Computed values

- cubic Na3TeF in Pm-3m, no. 221: WC electron effective mass m* 0.23 m_e
- trigonal Y2ZrP3 in P-3m1, no. 164: MACE-MPA-0 (machine-learned potential) lowest optical phonon frequency at Γ (imaginary shown as negative) 109.3 cm-1
- monoclinic Rb4CuAu3O8 in Cm, no. 8, P = 0.5 GPa: HSE06 (remark: doubtful: two programs disagree under PBEsol) computed band gap E_g 2.45 eV
- monoclinic SrBa2PbTe4 in P2/m, no. 10: r2SCAN hole effective mass m_h* harmonically averaged over directions 0.637 m_e, VRH shear modulus G 19.65 GPa, modulus of elasticity (Hill average) 49.47 GPa, polycrystalline Poisson's ratio ν (Hill average) 0.259, longitudinal wave velocity of the polycrystalline aggregate 3.288 km s⁻¹
- Na2YScTe4 in P2/m: MACE-MPA-0 (machine-learned potential) lowest optical phonon frequency at Γ (imaginary shown as negative) 51.64 cm-1
- tetragonal Mn4FePtNi4 in P4mm, no. 99: HISS V/N 13.4 Å³/atom
- rhombohedral PbCd4Te5 in R3m, no. 160: PET-OMat-S (machine-learned potential) ΔH_f -0.41 eV per atom
- monoclinic Na5AgAs2S8 in Pm, no. 6: r2SCAN d_min(Na–first shell) 2.676 angstrom, longest Na bond length in the first coordination shell 2.797 angstrom
- wurtzite zinc telluride in P6_3mc, no. 186, uniaxial strain ∥ [11-20]: -1%: AM05 electron effective mass m* 0.09 m_e; vs observed: unstrained ZnTe (F-43m): electron mass = 0.13 m_e
- hexagonal NpAlGa in P6/mmm, no. 191, under biaxial strain of +3.6% in the (0001) plane: optB86b-vdW mean density of states in a window of roughly ±0.4 eV centred on E_F 1.533 states/eV per atom, spin polarisation near the Fermi level 33.90 %, highest spin magnetic moment among all atomic sites 3.701 μB
- trigonal ZrPd2O6 in P-31m, no. 162: mBEEF ΔH_f -1.63 eV per atom
- orthorhombic TiAu4 in Pnma, no. 62: LDA mean density of states in a window of roughly ±0.4 eV centred on E_F 0.463 states/eV per atom